monoclinic Au<sub>8</sub>InSn<sub>2</sub> (space group No. 12), (100) surface, 14.7 Å thick
functional: DFT (r2SCAN)
remark: doubtful
DOS within ~0.2 eV of E<sub>F</sub>: 0.374 states/eV per atom

orthorhombic ordered In<sub>0.2</sub>Ga<sub>0.8</sub>N (space group No. 44)
functional: DFT (LDA)
computed width of the largest electronic gap close to E<sub>F</sub>: 1.108 eV
computed occupied-unoccupied gap: 1.108 eV
observed: In0.2Ga0.8N (alloy, P63mc): band gap 2.66 eV (film, 45 nm, band-edge photoluminescence peak)